First-principles data

When Pb2CoO2Cl2 [I4/mmm] is calculated with optB88-vdW, the N(E) within ~0.2 eV of EF is 0.572 states/eV per atom, the degree of spin polarisation around EF is -83.62 % and the largest on-site spin moment is 2.073 μB.
We ran HISS on C6H6N4O2 [P-1] (+1% biaxial strain in the (100) plane) and found that its theoretical energy band gap is 4.57 eV.
We ran r²SCAN+D3(BJ) on C2H7N3O2 [P-1] and found that its CBM effective mass is 3.22 m_0.
We ran PBEsol on LiSb3O4Br2 [Amm2] and found that its static relative permittivity is 37.9.
When Na3AlF6 [I4/mmm] (at 5 gigapascals) is calculated with HSE06, the average volume per atom is 13.1 Å3/atom. As measured, Na3AlF6 (P21/c) at ambient pressure has a volume of 11.74 Å³/atom (diffraction).
When LuCuCoP2 [I-4m2] (lattice fixed to that of LaCuCoP2) is calculated with PBEsol, the N(E) within ~0.2 eV of EF is 0.375 states/eV per atom.
When InGaP2 [P3m1] (-1.5% biaxial strain in the (0001) plane) is calculated with vdW-DF-cx, the CBM effective mass is 0.09 m_0. Experimentally, InGaP2 (alloy, F-43m) has an electron mass of 0.092 m_e (film, optically detected cyclotron resonance).
We ran vdW-DF-C09 on MnRhZn6 [Fm-3m] and found that its theoretical energy band gap is 0.00 eV.
When BaAs3 [C2/m] (ε_[001] = +2%, uniaxial) is calculated with r2SCAN, the lattice constant a is 10.19 Å, the cell parameter along the b axis is 7.811 Å, the c is 6.221 Å, the density is 5.304 g/cc, the average nearest-neighbor distance ⟨dNN⟩ is 2.662 Å and the minimum first-shell distance around Ba is 3.283 Å. When BaAs3 (C2/m) is measured, a = 10.162 Å (quoted crystal data, on the paper's own axes).
We ran r²SCAN+D3(BJ) on OF2 [Pnma] (at 6 gigapascals) (remark: doubtful) and found that its first-shell O bond distance (max.) is 1.414 Å.
When Cd8S3O2SeTe2 [Pmm2] is calculated with SevenNet-l3i5 (machine-learned potential), the ΔEf is -0.61 eV/atom.
When Hf2ZrN [Cmmm] is calculated with HSE12s, the theoretical energy band gap is 0.00 eV.
When 4H-Si [P6_3/mmc] is calculated with PBEsol, the average volume per atom is 20.0 Å3/atom. Experimentally, Si (Fd-3m) has a volume of 20.02 Å³/atom (298 K, diffraction).
When FeCo4Zn2Sn [P4/mmm] is calculated with PBEsol, the density is 9.380 g/cc, the average nearest-neighbor distance ⟨dNN⟩ is 2.471 Å, the lattice constant a is 4.047 Å, the c is 5.847 Å and the mean distance d_avg of the 14 nearest atoms from the Co site is 2.663 Å.
When Fe2Ru9Cu [P4/mmm] (-1.5% biaxial strain in the (001) plane) is calculated with r2SCAN (remark: doubtful), the average volume per atom is 13.1 Å3/atom.
We ran r2SCAN on K2BaIrO5 [Immm] (-0.5% biaxial strain in the (001) plane) and found that its first-shell Ir bond distance (max.) is 1.949 Å and its lattice strain Δd/d0 of the (001) planes is 0.252 %.
We ran HSE06 on Na4WO5 [I4] and found that its theoretical Eg^dir is 5.272 eV.
When LaIn2BiSe4 [P2/m] is calculated with PBEsol, the average volume per atom is 29.1 Å3/atom.
We ran r2SCAN on Ni3Au6Sn2Bi [P3m1] and found that its ΔEf is 0.08 eV/atom.
We ran vdW-DF-C09 on ZnNbF6 [Fm-3m] (under biaxial strain of -1.5% in the (001) plane) and found that its average volume per atom is 15.3 Å3/atom.
We ran HSE06 on Ti5Ir4Al [P4/mmm] and found that its N(E) within ~0.2 eV of EF is 0.735 states/eV per atom.
We ran r2SCAN on Sr2Os4GeP3 [Amm2] and found that its N(E) within ~0.2 eV of EF is 0.377 states/eV per atom.
When FeCo2Rh [I-4m2] (lattice fixed to that of FeIr2Rh) is calculated with PBEsol, the magnetic moment per atom is 1.78 μ_B/atom.
We ran optPBE-vdW on CaGa [Pnma] and found that its average volume per atom is 26.5 Å3/atom.